Simulation summary

| compound | space group | system | experiment | functional | remark | calculated band-gap energy [eV] |
|---|---|---|---|---|---|---|
| ordered MoSe$_{0.5}$Te$_{1.5}$ | - | nanosheet, uniaxial strain ε$_{yy}$ = +0.5%, y in-plane and ⊥ shortest lattice vector | - | DFT (PBEsol) | - | 1.22 |
| Ge2SSe | P21/m | - | Ge2SSe (alloy, Pnma): band gap = 1.28 eV (optical absorption) | GW (G0W0@PBE) | - | 1.23 |
| KFeCl$_4$ (potassium tetrachloroferrate(III)) | P2$_1$/c | spin-paired calculation | - | DFT (PBEsol) | doubtful: it relaxed to a cell whose proportions differ from the given one's by over 8% | 0.05 |
| NbNiSi | F$\bar{4}$3m | under an applied pressure of 4.5 GPa | - | revTPSS | - | 0.00 |